Computed values

r²SCAN+D3(BJ)-ATM predicts that Ge1 N8 Sn3 Zn4 [P1] (under 15 GPa pressure) has a V/N of 12 A^3/atom.
r²SCAN gives TaW2Ti2 [I4/mmm] a N(E) within ~0.2 eV of E$_{F}$ of 1.246 states/eV per atom, a Drude plasma energy ħω_p averaged over directions of 5.276 eV, an unscreened plasma energy in the basal plane of 5.839 eV, a c-axis unscreened plasma energy of 3.914 eV, a direction-averaged resistivity scaling figure of merit (ρ$_{0λ}$) of 7.051 10⁻¹⁶ Ω m² and a basal-plane ρλ of 5.792 10⁻¹⁶ Ω m².
HSE06 gives Be4CdTe5 [I-4m2] (+1.6% uniaxial strain along [001], other dimensions held) a lowest q = 0 optical phonon frequency ν$_{opt}$ (minus sign if imaginary) of 43.01 cm^-1.
r²SCAN predicts that the copper tin arsenide CuSn$_{2}$As$_{3}$ [Cc] has a V/N of 26 A^3/atom.
PBE0-1/3 gives the silver copper indium selenide AgCuIn$_{2}$Se$_{4}$ [I$\bar{4}$] (under 4 GPa pressure) a computed direct gap E$_{g}$,dir of 2.247 eV. In the lab, AgCuIn2Se4 (alloy, I-42d) shows a band gap of 1.14 eV (film, optical absorption).
LDA predicts that Ba2TlSbO6 [I4/m] has a lowest q = 0 optical phonon frequency ν$_{opt}$ (minus sign if imaginary) of 34.78 cm^-1.
HSE06 gives Al1 Cu1 In1 Li1 S1 Te3 [P1] a maximum phonon frequency at Γ (simulation cell) of 393.0 cm^-1 and a mixing energy relative to LiCuInAlTe$_{4}$ and LiCuInAlS$_{4}$ in the I$\bar{4}$ structure of 21.00 meV/atom.
PET-MAD-S 1.6 (machine-learned potential) gives C1 N2 Zn1 [R$\bar{3}$m] a K$_{0}$ of 119 GPa.
mTASK predicts that Hf2 O8 Si1 Sn1 [Cmm2] has a harmonic mean of the directional hole effective masses of 1.976 m0.
PBEsol gives B2 C1 S1 [I$\bar{4}$2d] a V/N of 9 A^3/atom.
r²SCAN gives beta-Ga2O3 [C2/m] (+3% biaxial strain in the (010) plane) a cell parameter a of 12.62 Å, a b lattice parameter of 2.991 Å, a unit-cell parameter c of 5.982 Å, a crystallographic density D$_{x}$ of 5.675 g cm⁻³, a mean NN distance of 1.882 Å and a shortest O–neighbor distance in the first coordination shell of 1.841 Å. As measured, Ga2O3 (monoclinic beta, C2/m) has a = 12.219, b = 3.04, c = 5.805 Å (ceramic, powder XRD, on the paper's own axes). As measured, unstrained Ga2O3 (β, C2/m) has a density of 5.9 g/cm³.
PBEsol predicts that the zinc aluminum bismuth telluride ZnAlBiTe [R3m] has a shear modulus (VRH average) of 23.24 GPa, a VRH Young's modulus of 59.57 GPa, a C$_{11}$ of 80.58 GPa, a C$_{12}$ of 29.87 GPa and a C$_{13}$ of 25.07 GPa.
HSE06 predicts that ScPdAg intermetallic [Cmcm] has a computed band gap of 0.0 eV.
HSE06 predicts that Ti3Ge [Cmcm] has a computed band gap of 0.0 eV.
PBEsol gives NaRhGa [P4/nmm] a C$_{33}$ of 40.98 GPa, a C$_{44}$ of 4.26 GPa and a Hill-averaged Poisson ratio of 0.301.
optB88-vdW gives Nb$_{2}$TiAu$_{2}$ intermetallic [I4/mmm] a N(E) within ~0.2 eV of E$_{F}$ of 0.957 states/eV per atom.
PBEsol predicts that BaLa$_{2}$Co intermetallic [R3m] has a ΔH$_{f}$ of 0.0 eV per atom.
HSE06 gives TaW2Mo [Pm] a V/N of 16 A^3/atom.
r²SCAN predicts that Ga3 In1 P3 Sb1 [P3m1] ((11$\bar{2}$0) in-plane biaxial strain of +0.8%) has a lattice strain Δd/d$_{0}$ of the (11$\bar{2}$0) planes of -0.547 %.
r²SCAN gives the niobium cobalt silicide Nb$_{2}$CoSi$_{2}$ [Immm] a resistivity ρ at 300 K of 30 micro-ohm cm.
r²SCAN predicts that Hg7 Se5 Te2 [R3m] has a ΔH$_{f}$ of -0.2 eV per atom.
r²SCAN gives B1 C4 Cu1 N4 [P$\bar{4}$3m] ((111) in-plane biaxial strain of -2.4%) an energy difference ΔE with respect to the unstrained lattice of 2.585 meV/atom and a mean in-plane normal stress in the tension-positive convention of -1.030 GPa.
optB88-vdW+U predicts that GdPd$_{2}$In intermetallic [Fm$\bar{3}$m] ((001) in-plane biaxial strain of -1%) has a magnetic moment per atom of 1.8 μB per atom.
HSE06 gives RhNiAg$_{4}$ intermetallic [Pmmm] (remark: doubtful) a lowest q = 0 optical phonon frequency ν$_{opt}$ (minus sign if imaginary) of 47.09 cm^-1.
PET-OMat-S (machine-learned potential) predicts that C1 Ge1 Si2 [P$\bar{4}$m2] has a V/N of 15 A^3/atom.
PET-OMat-S (machine-learned potential) predicts that the titanium oxide TiO [P$\bar{6}$2m] ((0001) in-plane biaxial strain of +4.5%) has an energy difference ΔE with respect to the unstrained lattice of 53.04 meV/atom and a mean in-plane normal stress in the tension-positive convention of 16.70 GPa.
PBEsol predicts that the calcium aluminum carbide CaAl$_{2}$C$_{2}$ [P$\bar{3}$m1] has a C$_{13}$ of 48.99 GPa, a C$_{33}$ of 244.7 GPa, a C$_{44}$ of 108.6 GPa, a Hill-averaged Poisson ratio of 0.165, a longitudinal wave velocity of the polycrystalline aggregate of 9.579 km/s and an aggregate shear-wave velocity V$_{S}$ of 6.070 km/s.
PBEsol predicts that LiMgSeCl [R3m] has an electron effective mass of 0.28 m0.
PET-OMat-S (machine-learned potential) gives the strontium platinum gold nitride Sr$_{2}$PtAuN [P4/mmm] a K$_{0}$ of 66 GPa.
r²SCAN gives the lutetium scandium selenide LuScSe$_{2}$ [R3m] (remark: doubtful) a resistivity ρ at 300 K of 55 micro-ohm cm.
r²SCAN predicts that the indium gallium phosphide InGa$_{6}$P$_{7}$ [R3m] (remark: doubtful) has an electron effective mass of 0.21 m0.
PBEsol gives Nb$_{5}$Pt intermetallic [Cmmm] a K$_{0}$ of 207 GPa.